| Crystal | Space group | Case | experiment | Method | Remark | Volume [Å³/atom] |
|---|---|---|---|---|---|---|
| tetragonal silver indium selenide | - | -0.5% isotropic strain within the (110) plane | unstrained AgInSe2 (I-42d): volume = 27.27 Å³/atom (diffraction) | PET-OMAD-S (machine-learned potential) | - | 27 |
| Al<sub>4</sub>CuRh<sub>2</sub> | R-3m | - | - | MACE-MPA-0 (machine-learned potential) | - | 15 |
| Nb<sub>3</sub>B<sub>4</sub> | Immm | +1% isotropic strain within the (100) plane | unstrained Nb3B4 (Immm): volume = 10.97 Å³/atom (diffraction) | PET-OMat-S (machine-learned potential) | - | 11 |
| Ta5WCo4 | P4/mmm | - | - | r2SCAN meta-GGA | doubtful: a missing or small moment may come from starting with too little spin, or none | 15 |